Simulation summary

DFT-HSE06 predicts that Lu2O2Se (space group P-3m1, #164) has a calculated VBM–CBM gap of 3.09 eV.
r²SCAN+U gives Ac2NiMnO6 (space group C2/m, #12) a calculated VBM–CBM gap of 1.52 eV.
DFT-HSE06 gives AuI2 (space group C2/c, #15) a calculated VBM–CBM gap of 0.99 eV.
r²SCAN+rVV10 gives V(OH)2 (space group P-3m1, #164) a calculated VBM–CBM gap of 1.27 eV.
DFT-r2SCAN gives L-SbOF a calculated VBM–CBM gap of 3.62 eV.
r²SCANh gives NaLiS (space group P-43m, #215) a calculated VBM–CBM gap of 4.31 eV.
HSEsol predicts that cubic Li3Bi (space group Fm-3m) has a calculated VBM–CBM gap of 0.83 eV. When it is measured, the band gap is 0.7 eV (thermal gap).
DFT-r2SCAN predicts that K3Ir2O7 (space group I4/mmm, #139) has a calculated VBM–CBM gap of 0.00 eV.
DFT-HSE06 predicts that LiTl2CuS2 (space group P-4m2, #115) has a calculated VBM–CBM gap of 1.14 eV.
DFT-r2SCAN predicts that KCuAu3Zn (space group P-6m2, #187) has a calculated VBM–CBM gap of 0.00 eV.
DFT-r2SCAN gives Sr2PtH4 (space group I4/mmm, #139) a calculated VBM–CBM gap of 1.28 eV.
DFT-HSE06 gives B2O2NH (space group Cc, #9) a calculated VBM–CBM gap of 9.77 eV.
DFT-HSE06 gives HgPt2Se3 (space group R-3m) a calculated VBM–CBM gap of 0.12 eV.
GW (G0W0 from r²SCAN) gives LuHf2TaO8 (space group P1, #1) a calculated VBM–CBM gap of 5.63 eV.
DFT-PBE predicts that cerussite (PbCO3) has a calculated VBM–CBM gap of 3.36 eV. Measurements on it find a band gap of 4.4 eV.
DFT-HSE06 predicts that Sr2SiS4 (space group P21, #4) has a calculated VBM–CBM gap of 3.93 eV. When Sr2SiS4 (P21/m) is measured, the optical gap is 4.35 eV (roughly, the onset of absorption, at an unstated temperature, by diffuse reflectance, on a powder).
DFT-HSE06 gives Cs2TlBiBr6 (space group Fm-3m, #225) a calculated VBM–CBM gap of 1.90 eV.
DD-r²SCANH with spin-orbit coupling predicts that ZrTiN2Cl2 (space group Pmm2, #25) has a calculated VBM–CBM gap of 2.38 eV.
DFT-PBE predicts that CuB2PS2 (space group I-4m2, #119) has a calculated VBM–CBM gap of 0.32 eV.
DFT-HSE06 gives NaP2N4H (space group P1, #1) a calculated VBM–CBM gap of 6.24 eV.
r²SCAN+D4 predicts that AuAsF8 (space group P-1, #2) has a calculated VBM–CBM gap of 2.20 eV.
DFT-HSE06 gives scheelite-type BaWO4 a calculated VBM–CBM gap of 6.42 eV.
HSEsol predicts that vacancy-ordered double perovskite K2PdCl6 has a calculated VBM–CBM gap of 2.35 eV.
DFT-HSE06 predicts that LaOS (space group Cmce) has a calculated VBM–CBM gap of 2.49 eV. In experiments on it, the optical gap is 2.56 eV (the onset of absorption within the sulphur pairs, at an unstated temperature, by diffuse reflectance, on a powder).